Calculations on SrLaZn2Si2 [C2/m, #12] with GGA-PBEsol yield a volume of 22.4 Å³/atom.

Calculations on CaCdGa3 [I-4m2] with AM05 yield a volume of 20.5 Å³/atom.

Calculations on ZrTi2AgN [P4/mmm] (-1% uniaxial strain along [110]) with PET-OMAD-S (machine-learned potential) yield a volume of 14.9 Å³/atom.

With MS0, we obtain for MoO3 [P63, #173] a volume of 12.4 Å³/atom. Experiment gives MoO3 (Pnma) a volume of 12.69 Å³/atom (diffraction).